First-principles data

crystal  symmetry  case  functional  remark  result  lab value
ordered Sn0.8Ge0.2Te (11-20) surface  No. 166  4.4 Å film  HSE06  doubtful: it includes the strain energy of another functional's geometry  surface energy 0.14 J/m²  -
CaSn2  R-3m  In substituting for Sn (6-fold site), 1 in 16  rev-vdW-DF2  -  ΔE_sub -0.06 eV  -
InZnZr4  No. 12  -  HISS  -  calculated bandgap energy 0.00 eV  -
AgF6NaTl2  No. 146  O substitutional on F (2-fold site), 1 in 18  optB88-vdW  doubtful: it includes the strain energy of another functional's geometry  ΔE_sub 2.56 eV  -
Ni3Pt4Si8Ti  No. 6  neutral Ti-on-Ni antisite (site 2 of 3), 32-atom cell, from the pure elements  PET-OMat-S (machine-learned potential)  -  E_form -0.10 eV  -
HfV2WO10  P4  neutral O vacancy (next to 1 V), 28-atom cell  mBEEF  -  total spin magnetic moment of the cell 1.998 Bohr magnetons; largest single-site spin moment (m_max) 0.928 Bohr magnetons  -
AuZn5  P21/m  (010) surface, 4.0 Å film  r2SCAN  -  average DOS within approximately ±0.2 eV of the Fermi level 0.417 states/eV per atom  -
NbS2Se2Sn  No. 164  Fe substitutional on Sn, 1 in 4  r2SCAN+rVV10  doubtful: the run may have ended in a false, metastable or unconverged electronic or spin state  total spin magnetic moment of the cell 2.959 Bohr magnetons; largest single-site spin moment (m_max) 1.419 Bohr magnetons  -
B2Mn  No. 191  -  PBEsol  -  average DOS within approximately ±0.4 eV of the Fermi level 0.267 states/eV per atom; largest single-site spin moment (m_max) 2.182 Bohr magnetons  ordered moment = 2.6 μB (powder, for Mn, neutron diffraction)
ordered Hg0.75Zn0.25Se (100) surface  No. 121  6.0 Å film  PBEsol  -  surface energy 0.50 J/m²  -
Rh2ZnGe  P4/mmm  Ir substituting for Rh, 1 in 16  HSE06  -  average DOS within approximately ±0.4 eV of the Fermi level 0.295 states/eV per atom  -
CuPt8Y3  No. 8  neutral Pt-site vacancy (site 3 of 4), 36-atom cell, from the pure elements  PET-MAD-S 1.6 (machine-learned potential)  -  E_form 2.24 eV  -
Al3GaGe2W3 (001) surface  No. 5  20.0 Å film  r2SCAN+SOC  -  average DOS within approximately ±0.2 eV of the Fermi level 0.382 states/eV per atom  -
Al3La3Si2Zn  No. 189  -  PBEsol  without LO-TO splitting  highest optical phonon frequency at Γ 275 cm-1  -
Zr3In2Al  P4/mmm  neutral Al-on-Zr antisite (next to 8 In and 4 Zr), 24-atom cell, from the pure elements  PBEsol  -  E_form 0.56 eV  -
MoNi2  -  (001) slab, about 8 Å thick ({0001} on the underlying hexagonal axes), with Cu for the outermost Ni  LDA  -  WF 5.06 eV  -
Ca3LaPd4  No. 123  Mg substitutional on Ca (next to 6 Ca and 8 Pd), 1 in 12  r2SCAN  doubtful  average DOS within approximately ±0.4 eV of the Fermi level 0.368 states/eV per atom  -
AsHfMoSi7W2  No. 38  middle pair  PBEsol  -  average DOS within approximately ±0.4 eV of the Fermi level 0.273 states/eV per atom  -
Co2Cu5  No. 166  -  LDA  doubtful: it includes the strain energy of another functional's geometry  formation energy from the elements 0.06 eV atom⁻¹  -
ordered Ga0.4Al0.6  No. 166  -  PET-OMat-S (machine-learned potential)  -  atomic volume 17.3 A^3/atom  -
CaPt2ScTi (100) surface  No. 119  6.6 Å film  r2SCAN  -  average nearest-neighbor distance 2.656 Å; distance between the top and bottom atomic planes of the slab 4.514 Å; minimum atomic pair distance r_min 2.457 Å  -
GaIn3N5Sc (11-20) surface  No. 160  3.4 Å film  r2SCAN+rVV10  -  calculated bandgap energy 1.49 eV  -
P2RhRuSr (100) surface  No. 119  5.9 Å film  LDA  -  WF 3.95 eV  -
Ag3PSe4  No. 121  Au substitutional on Ag (site 1 of 2), 1 in 12  HSE06  -  calculated largest spacing between adjacent energy levels near the Fermi level 0.946 eV; calculated highest occupied to lowest unoccupied eigenvalue gap 0.946 eV  -